First-principles data

DFT (PBE) run on Y3TlZnP4 (P-43m), neutral Y vacancy, 36-atom cell, from the pure elements finished: defect formation energy = 6.33 eV
GLLB-SC run on Ge2BiSbTe5 (Cm, no. 8) finished: mean electron mass = 0.13 electron masses
DFT (r2SCAN) run on V2MoO8 (P2, no. 3) finished: lattice constant a = 3.655 Å, lattice constant b = 4.073 Å, lattice constant c = 9.778 Å, density = 3.783 g/cm³, mean distance to the nearest neighbour = 1.729 Å, mean distance from Mo to its 5 nearest neighbours = 1.848 Å
DFT (PBEsol) run on ordered Hf0.5Zr0.5O2 (P-4m2, no. 115), F_O center (next to 2 Zr), 6.25% F doping finished: largest spin moment on one atom = 0.281 μB
DFT (PBE) run on galena (PbS) (Fm-3m), In substituting for Pb, 1 in 16 (remark: doubtful) finished: substitution energy = 0.58 eV
CHGNet 0.3.0 (machine-learned potential) run on MgCdHg3S5 (Imm2), (100) surface, 8.3 Å film finished: surface energy = 0.17 J/m²
DFT (PBE) run on ordered W0.5Mo0.5O3 (Pc, no. 7), Cl_O center (site 3 of 6), 8.33% Cl doping finished: mean distance from the doped site to its 2 nearest neighbours = 2.684 Å, change in volume per atom = 15.47 %
DFT (PBE) run on thenardite-type Ag2SO4(001) surface, film thickness 15.3 Å finished: theoretical band gap = 1.24 eV [lab value: Ag2SO4 (Fddd): optical gap = 3.86 eV (at room temperature, by diffuse reflectance, on a polycrystalline sample)]
DFT (LDA) run on 4H-SiC, N_C center (site 2 of 2), 25% N doping finished: theoretical widest gap near the Fermi level = 1.324 eV, theoretical gap between filled and empty levels = 0.000 eV [lab value: undoped SiC (4H, P63mc): band gap = 3.26 eV (300 K)]
DFT (LDA) run on Au2Cu2In3Sn (P3m1, no. 156) (remark: doubtful: it includes the strain energy of another functional's geometry) finished: energy of formation = -0.14 eV per atom
DFT (PBEsol) run on InGaPSb (R3m, no. 160), neutral V_Ga center, 28-site supercell finished: mean outward shift of the defect site's first shell of neighbours = -0.513 Å, largest shift of a host atom = 2.263 Å
PBE+D3(BJ) run on PtTe2 (P-3m1), Sb substituting for Te, 16.7% Sb finished: lattice constant a = 4.044 Å, lattice constant c = 5.071 Å, mean distance from the doped site to its 3 nearest neighbours = 2.692 Å, change in volume per atom = -0.906 %
DFT (PBE) run on Cd2SSe (R3m), (11-20) surface, 8.4 Å film finished: theoretical band gap = 1.55 eV
PBE+U run on Fe2O3 (R-3c, no. 167) finished: net moment = 1.99 μB per atom [lab value: Fe2O3 (γ, Fd-3m): saturation moment per atom = 0.46 μB (extrapolated to 0 K)]
RPBE run on W2CrMoO12 (Pmm2, no. 25) (remark: doubtful: it includes the strain energy of another functional's geometry) finished: energy of formation = -1.79 eV per atom
SevenNet-l3i5 (machine-learned potential) run on rutile ZnF2 (P42/mnm), neutral F vacancy, 24-atom cell, F-rich finished: defect formation energy = 4.62 eV